Q: What does a study of an altermagnet's splitting in HSE06 (with r2SCAN's k-mesh correction) give for Cu2V2O7 (copper vanadium oxide) [Fdd2] (remark: from a coarse k-mesh)?
A: The HSE06-calculated average altermagnetic (AM) splitting of opposite-spin bands is 0.017 eV.

Task: estimate the HSE06 hybrid DFT result for LiMgAlF6 (lithium magnesium aluminum fluoride) [P42nm].
Answer: theoretical minimum direct band gap 10.00 eV, density ρ 3.13 g/cc and energy above the lowest-energy combination of other phases -4 meV per atom

Task: estimate the r2SCAN meta-GGA result for CsScSe2 (cesium scandium selenide) [R-3m].
Answer: cell volume per atom 29.3 Å^3/atom

Task: estimate the r2SCAN+D4 result for tetragonal LaOCl [P4/nmm].
Answer: cell volume per atom 19.4 Å^3/atom
As measured, it has a volume of 19.47 Å³/atom (293 K, diffraction).

Task: estimate the r2SCAN+U result for BaSr3Co4O12 (barium strontium cobalt oxide) [Pmm2].
Answer: density ρ 5.61 g/cc and energy above the lowest-energy combination of other phases 18 meV per atom

Q: What does r2SCAN meta-GGA give for the Ni-Ir compound NiIr2 [P4/mmm]?
A: The bulk modulus B0 is 319 GPa.

Q: What does optB86b-vdW give for AlHO2 [Pmn21]?
A: The cell volume per atom is 7.2 Å^3/atom.
As measured, it has a volume of 7.05 Å³/atom (diffraction).

Q: What does r2SCAN+rVV10 give for KInAl2Se4 (potassium indium aluminum selenide) [I422]?
A: The theoretical minimum direct band gap is 2.58 eV.